lacunar spinel GaNb₄S₈, single point on the r2SCAN geometry; HISS; theoretical band gap 0.00 eV; vs experiment: band gap = 0.13 eV (cubic lacunar spinel, single crystal, 300 K, infrared reflectivity)